* Li5BiO5 [C2/m]: r²SCAN total magnetic moment per atom 0.00 μB per atom
* Pt5GaP [P4/mmm]: r²SCAN formation enthalpy -0.50 eV/atom
* NaAlP2O7 [P21/c]: r2SCAN+rVV10 volume per atom 11.5 Å3/atom [experiment: volume 10.93 Å³/atom (diffraction)]
* K4CaBi2 [R-3m]: r²SCAN electronic dielectric constant 8.31
* CsYTe2 [P63/mmc]: perturbation theory for the dielectric response (r2SCAN) electronic dielectric constant used for the polaron calculation 5.85
* LiTcNiSi [F-43m]: r²SCAN volume per atom 11.4 Å3/atom
* BaTb2O4 [Pnma]: r2SCAN, Reuss's bound at 300 K Reuss bulk modulus K_R at 300 K (r2SCAN) 118.6 GPa
* LiTaMoO6 [P31c]: LDA crystallographic density D_x 6.72 g cm⁻³
* WTcSb [F-43m]: r²SCAN α_V K_T (r2SCAN, 300 K) 3.43 MPa/K, absolute value of the r²SCAN mean coefficient of linear thermal expansion (CLTE) at 300 K 5.7 ppm/°C
* Ag2HgSnTe4 [I-42m]: r2SCAN+rVV10 formation enthalpy -0.07 eV/atom
* hexagonal ZnTe [P63mc]: G0W0@r2SCAN minimum direct G0W0 band gap (r2SCAN starting point) 2.54 eV, direct QP gap minus fundamental QP gap (G_0W_0 from r2SCAN) 0.00 eV [experiment: ZnTe (P63mc): band gap 2.3 eV (nanostructure, micro-photoluminescence of single nanowires at room temperature)]
* CuPSe [Cc]: r²SCAN formation energy with respect to competing phases 19 meV atom⁻¹
* double perovskite Ba2LuNbO6: r²SCAN (remark: without LO-TO splitting) highest optical phonon frequency at Γ 805 1/cm
* AcAgBi2 [P4/nmm]: PBEsol with the coupling to phonons Sommerfeld constant γ 5.81 mJ/(mol K²)
* In4Se3S [R3m]: an independent-particle absorption spectrum (r2SCAN+rVV10, shifted to HSE06's gap) 589 nm birefringence 0.135, index of refraction at 589 nm 2.94, calculated energy of the absorption threshold above the fundamental gap 0.09 eV
* GaSbSe [P3m1]: HSE calculated smallest direct gap 0.38 eV
* Bi2HgSe2Cl4 [C2/m]: r²SCAN calculated bandgap 2.39 eV
* ZrCuBi [P63/mmc]: r2SCAN+rVV10 formation enthalpy -0.07 eV/atom
* Li3Pt3H4 [Pmmm]: r²SCAN bulk resistivity at room temperature 3.4 micro-ohm cm
* LiPtZnSb [F-43m]: r²SCAN crystallographic density D_x 9.89 g cm⁻³, formation energy with respect to competing phases 179 meV atom⁻¹, cohesive energy (E_coh) 3.25 eV/atom, total density of states (TDOS) at E_F 0.23 per eV per atom
* LaPt2Be2C [I4/mmm]: r²SCAN bulk resistivity at room temperature 8.1 micro-ohm cm
* BaSrTi2N4 [P4mm]: r²SCAN (remark: without LO-TO splitting) highest optical phonon frequency at Γ 808 1/cm
* ScNbO2F4 [Amm2]: r2SCAN+rVV10 formation enthalpy -3.62 eV/atom
* RbGeI3 [R3c]: r2SCAN+rVV10 with independent particles and r2SCAN+rVV10's gap IPA optical dielectric constant 7.12, polarization-dependent absorption edge shift 0.14 eV